Calculated properties

According to PBE, InCu3O2 (P2) (+3.6% biaxial strain in the (001) plane, other dimensions held) has a mean in-plane stress (negative in compression) of 3.589 GPa. At the PET-OMAD-S (machine-learned potential) level, hcp Fe shows a lowest Γ-point phonon frequency excluding acoustic modes (imaginary reported as negative) of 248.4 1/cm. At the Stillinger-Weber (force field) level, ordered Cd0.5Hg0.5Te (P3m1, trigonal) (-1% (0001) biaxial strain) shows an average volume per atom of 33.4 Å3/atom. At the r²SCAN level, Sr3HfZr2O9 (P4/mmm, tetragonal) (-1% [001] uniaxial strain) (remark: doubtful) shows a directional harmonic mean hole mass ⟨1/m_h*⟩⁻¹ of 1.260 m0. According to PBE+D3, AlBNP (P-6m2, hexagonal) (+1% (0001) biaxial strain) has a strain energy of 5.082 meV atom⁻¹ and a mean in-plane stress (negative in compression) of 5.439 GPa. At the rigid-ion Morse (force field) level, ScZnAlO4 (R3m, rhombohedral) (-1% (0001) biaxial strain) shows a strain energy of 2.046 meV atom⁻¹ and a mean in-plane stress (negative in compression) of -3.150 GPa. At the PBE+SOC level, a nanosheet of MoReS4 (uniaxially strained in-plane by +1%, normal to a shortest lattice vector) shows a near-Fermi-level density of states (DOS, window half-width ≈ 0.2 eV) of 0.557 states/eV per atom. At the WC level, CuMnP (P4/nmm) (+2.4% uniaxial strain along [100], other dimensions held) shows a near-Fermi-level density of states (DOS, window half-width ≈ 0.2 eV) of 0.253 states/eV per atom and a maximum spin magnetic moment on a single atom of 3.170 μ_B. At the PBEsol level, Ca3Ga8 (Immm, orthorhombic) (+1% (001) biaxial strain) shows an average volume per atom of 21.1 Å3/atom. At the PBE level, ordered Sn0.5Ge0.5 (F-43m, cubic) shows a Hill-averaged shear modulus G_H of 28.91 GPa, a Young's modulus (Voigt–Reuss–Hill average) of 71.77 GPa, a C11 of 74.29 GPa, a C12 of 32.21 GPa and a C44 of 35.76 GPa. According to r2SCAN+D3(BJ), AuBiCl4 (Cmmm, orthorhombic) (at 3 GPa) has a calculated bandgap of 1.35 eV. According to WC, CoZnTe2 (R-3m, rhombohedral) has a near-Fermi-level density of states (DOS, window half-width ≈ 0.2 eV) of 0.635 states/eV per atom and an avg. Fermi velocity v_F of 4.405 10⁵ m/s. At the PET-OMat-S (machine-learned potential) level, TiNbCo6 (P4/mmm, tetragonal) ((001) plane strained biaxially by +1.5%, remaining dimensions unchanged) shows a strain energy of 6.850 meV atom⁻¹ and a mean in-plane stress (negative in compression) of 5.906 GPa. At the PBE level, AuIn (P3m1) shows a cell length a of 3.601 Å, a c of 24.77 Å, a mass per unit volume of 11.17 g/cc, a ⟨d_NN⟩ of 2.888 Å, a shortest Au–neighbor distance in the first coordination shell of 2.800 Å and a first-shell Au bond distance (max.) of 2.893 Å. According to PET-OMat-S+D3(BJ) (machine-learned potential), HfPtS2Se2 (Pm, monoclinic) has a Hill-averaged shear modulus G_H of 23.76 GPa, a Young's modulus (Voigt–Reuss–Hill average) of 60.08 GPa and a Voigt-Reuss-Hill Poisson ratio ν_VRH of 0.264. According to vdW-DF2, Ga2Al2SnO8 (C2/m) (remark: doubtful: it includes the strain energy of another functional's geometry) has a ΔE_f of -2.30 eV/atom. According to PBE, ordered InP0.5As0.5 (R3m, rhombohedral) has an average volume per atom of 28.0 Å3/atom. According to PBE, orthorhombic BaTiO3 has an average volume per atom of 13.5 Å3/atom. In the lab, it shows a volume of 12.85 Å³/atom (diffraction). At the PET-MAD-S 1.6+D3(BJ) (machine-learned potential) level, 1T-SnSSe shows an average volume per atom of 24.4 Å3/atom. According to vdW-DF-C09, Rb2RuF6 (P-3m1) has a near-Fermi-level density of states (DOS, window half-width ≈ 0.2 eV) of 0.811 states/eV per atom, a spin polarization near the Fermi level of -100 % and a maximum spin magnetic moment on a single atom of 1.455 μ_B. At the PET-OMat-S (machine-learned potential) level, ordered AlAs0.5Sb0.5 (P3m1, trigonal) (-3% (0001) biaxial strain) shows an average volume per atom of 25.6 Å3/atom. According to MACE-MPA-0 (machine-learned potential), ordered SrHf0.5Ti0.5O3 (I4/m, tetragonal) ((110) plane strained biaxially by +3%, remaining dimensions unchanged) has a strain energy of 27.48 meV atom⁻¹ and a mean in-plane stress (negative in compression) of 10.38 GPa. According to rigid-ion Morse (force field), ordered Mg0.5Zn0.5O (R-3m, rhombohedral) (-1.5% [0001] uniaxial strain) has a strain energy of 1.836 meV atom⁻¹ and a uniaxial normal stress (compression negative) of -4.185 GPa. At the PBE level, Ga2AlN2Sb (P3m1, trigonal) shows a near-Fermi-level density of states (DOS, window half-width ≈ 0.2 eV) of 0.191 states/eV per atom, a C11 of 181.6 GPa, a C12 of 86.25 GPa, a C13 of 1.93 GPa, a C33 of 17.45 GPa and a C44 of -5.08 GPa. At the PBEsol level, Cu2O (Pn-3m) (remark: without LO-TO splitting) shows an ω_max(Γ) of 654 1/cm. When it is measured, the highest zone-centre phonon is 605 cm⁻¹ (cuprite, single crystal, infrared reflectance with Kramers-Kronig transformation). At the PBEsol level, B6P (R-3m, rhombohedral) shows a cell length a of 5.971 Å, a c of 11.79 Å, a mass per unit volume of 2.622 g/cc and a ⟨d_NN⟩ of 1.762 Å. Experimentally, it has a = 5.984, c = 11.85 Å (rhombohedral) and a density of 2.597 g/cm³ (boron carbide type, 300 K, X-ray). According to r²SCAN, PdSb2 (C2/c, monoclinic) ((001) plane strained biaxially by -3.6%, remaining dimensions unchanged) has a strain energy of 38.68 meV atom⁻¹ and a mean in-plane stress (negative in compression) of -7.166 GPa. At the mBJ level, ordered Hf0.25Zr0.5Ti0.25O2 (C222, orthorhombic) ((001) plane strained biaxially by -3%, remaining dimensions unchanged) shows a calculated lowest direct bandgap of 4.136 eV. At the PBEsol level, AlSb (F-43m, cubic) (-1.6% [110] uniaxial strain) shows an ε_s of 13.1. Experimentally, unstrained AlSb (zincblende, F-43m) has a static permittivity of 11. According to r²SCAN, wurtzite InN has a cell length a of 3.551 Å, a c of 5.729 Å, a mass per unit volume of 6.839 g/cc and a ⟨d_NN⟩ of 2.164 Å. Experiment gives it a = 3.54, c = 5.705 Å (hexagonal) and a density of 6810 kg/m³, or 6.81 g/cm³ (wurtzite, 300 K). At the PBE level, B5N2Sb3 (Imm2, orthorhombic) shows a mass per unit volume of 5.834 g/cc, a ⟨d_NN⟩ of 1.834 Å, a cell length a of 3.336 Å, a unit-cell parameter b of 16.14 Å, a c of 4.728 Å and an average nearest-neighbor distance at the 4-coordinate Sb site of 2.272 Å. According to PBE, Ti3Co3GeSi2 (P-62m, hexagonal) ((0001) plane strained biaxially by +1.6%, remaining dimensions unchanged) has a ⟨d_NN⟩ of 2.448 Å, a shortest Ge–neighbor distance in the first coordination shell of 2.433 Å and a first-shell Ge bond distance (max.) of 2.701 Å.